cubic antiperovskite Ca<sub>3</sub>GeO (#221)
functional: HSE06
calculated band gap: 0.5 eV
experiment: Ca3GeO (Imma): optical gap 0.8 eV (from a Tauc plot for a direct gap, at room temperature, by diffuse reflectance, on a pressed powder)

MgZrBi (P4/nmm)
functional: HSE06
calculated band gap: 0.0 eV

Co<sub>3</sub>CuAl<sub>2</sub> (#99), biaxial ε<sub>∥</sub> = +1.5%, (001) plane
functional: PBEsol
calculated band gap: 0.0 eV

CsK<sub>2</sub>As (#225)
functional: PBE0
calculated band gap: 2.1 eV